First-principles data

crystal	space group	case	method	remark	result	experiment
SnHfO₄	I4₁/a, #88	-	r2SCAN	-	calculated Eg^dir 3.829 eV	-
copper monotelluride (CuTe)	-	2D form	WC	doubtful	mean density of states in a window of roughly ±0.2 eV centred on EF 0.305 states/eV per atom	-
Al₂CdMgSc₂O₈	Pm, #6	-	MACE-MPA-0 (machine-learned potential)	without LO-TO splitting	maximum zone-center phonon frequency (no LO-TO splitting) 672 cm-1	-
cubic perovskite strontium zirconate	-	-	PET-OMat-S (machine-learned potential)	-	frequency of the lowest Γ-point optical mode (negative values denote imaginary frequencies) -70.08 cm-1	-
AlIn₂ScN₄	P3m1, #156	-	PBEsol	-	mean atomic volume 13.9 A^3/atom	-
B2 RuTi	Pm3̄m, #221	[110] axis strained uniaxially by -1.2%	PW91	without LO-TO splitting	maximum zone-center phonon frequency (no LO-TO splitting) 222 cm-1	-
CdSeMoO₆	-	2D form	PBE0@PBE	-	calculated Eg^dir 5.790 eV	-
Li₄Cl₃Br	C2/m, #12	+3% equibiaxial strain in (001)	MACE-MPA-0 (machine-learned potential)	-	mean atomic volume 18.9 A^3/atom	-
antimony sulfoiodide (SbSI)	Pnma, #62	[001] axis strained uniaxially by +1.5%	PBE+D3(BJ)	-	maximum first-shell Sb–neighbour separation r_max 2.686 Å; average strain perpendicular to the loading direction -0.312 %	-
PAsO₄	Pnma, #62	-0.8% equibiaxial strain in (001)	PBE+D3(BJ)	-	frequency of the lowest Γ-point optical mode (negative values denote imaginary frequencies) 37.73 cm-1	-
mercury sulfide (HgS)	P6₃/mmc, #194	-	LDA	-	mean atomic volume 20.3 A^3/atom	HgS (F-43m): volume = 25.05 Å³/atom (diffraction)
vacancy-ordered double perovskite Rb₂SeBr₆	-	-	MACE-MPA-0 (machine-learned potential)	-	Voigt–Reuss–Hill shear modulus 4.89 GPa; polycrystalline Young's modulus (Hill) 12.74 GPa; elastic stiffness coefficient c11 15.55 GPa; elastic stiffness coefficient c12 8.37 GPa; elastic stiffness coefficient c44 6.01 GPa; Poisson's ratio (Hill) 0.303	-
VMgAsO₆	Cm, #8	[001] axis strained uniaxially by +1.5%	r2SCAN	-	unit-cell parameter a 9.484 Å; b 3.582 Å; lattice constant c 6.677 Å; density ρ 3.705 g cm⁻³; ⟨dNN⟩ 1.735 Å; shortest As–neighbor distance in the first coordination shell 1.652 Å	-
Co₂RhTa	P4/mmm, #123	-	PBEsol	-	ρ × λ (directional average) 9.622 10⁻¹⁶ Ω m²; basal-plane resistivity scaling figure of merit (ρ0λ) 9.841 10⁻¹⁶ Ω m²; ρ0 × λ (∥ c) 9.213 10⁻¹⁶ Ω m²; Poisson's ratio (Hill) 0.268; longitudinal sound speed in the polycrystalline material 6.015 km s⁻¹; S-wave velocity of the polycrystalline material 3.386 km s⁻¹	-
Al₃BN₄	P3m1, #156	4 GPa	PET-OMat-S (machine-learned potential)	-	mean atomic volume 9.4 A^3/atom	-
Ni₂ZnO₄ spinel	-	-	r2SCAN+rVV10	-	calculated band gap Eg 0.00 eV	-
β-brass (CuZn)	Pm-3m	-	LDA	without LO-TO splitting	maximum zone-center phonon frequency (no LO-TO splitting) 216 cm-1	-
In₃PAs₂	P3m1, #156	-	PBE	-	heat of formation -0.23 eV/atom	-
GeSi5N8	Pm	+0.8% biaxial strain in the (010) plane	LDA	-	unit-cell parameter a 7.701 Å; b 2.915 Å; lattice constant c 7.724 Å; density ρ 3.588 g cm⁻³; ⟨dNN⟩ 1.741 Å; shortest Ge–neighbor distance in the first coordination shell 1.796 Å	-
cubic barium titanate	Pm3̄m, #221	-	GW (G0W0@PBE)	-	calculated Eg^dir 3.193 eV	band gap = 3.41 eV (thermal gap from high-temperature equilibrium conductivity (above 600 C), conductivity minimum vs PO2)
β-NaFeO2-type magnesium silicon nitride	-	+2% equibiaxial strain in (010)	PBEsol	without LO-TO splitting	maximum zone-center phonon frequency (no LO-TO splitting) 922 cm-1	unstrained MgSiN2 (wurtzite-derived orthorhombic, Pna21): highest zone-centre phonon = 1026 cm⁻¹ (powder, Raman)
NiCoFe₂B₂	Fmm2, #42	-	revPBE	-	magnetization M 0.76 μB per atom	-
alpha-B	R-3m	-	GW (G0W0@PBE)	-	calculated Eg^dir 2.416 eV	B (amorphous): smallest direct gap = 1.38 eV (film, from spectral dependence of imaginary permittivity, optical constants)
W₄Ti	C2/m, #12	-	TPSS	doubtful: it includes the strain energy of another functional's geometry	heat of formation -0.06 eV/atom	-
B2 nickel monoaluminide	Pm3̄m, #221	3 GPa	BLYP	-	mean atomic volume 12.4 A^3/atom	NiAl (Pm-3m) at ambient pressure: volume = 11.96 Å³/atom (diffraction)
Al4PSb3	Pmm2	-	PBE+D3	-	calculated band gap Eg 0.62 eV	-
SnSi₃C₄	Cm, #8	-	PET-MAD-S 1.6 (machine-learned potential)	-	bulk modulus K 199 GPa	-
Cs₂FI	R3̄m, #166	3 GPa	PBEsol	-	mean atomic volume 33.1 A^3/atom	-
wurtzite zinc sulfide	-	-	GW (G0W0@PBE)	-	calculated band gap Eg 3.46 eV	band gap = 3.91 eV (2H, 2 K, gap at Gamma)
Ti₂HfN₃	I4/mmm, #139	-	PBEsol	-	mean atomic volume 10.1 A^3/atom	-
AuAlSeTe	R3m	-	SevenNet-0 (machine-learned potential)	-	frequency of the lowest Γ-point optical mode (negative values denote imaginary frequencies) 35.03 cm-1	-
Sr2ScNbO6	P4/mmm	-	PBE0	-	calculated band gap Eg 2.65 eV	-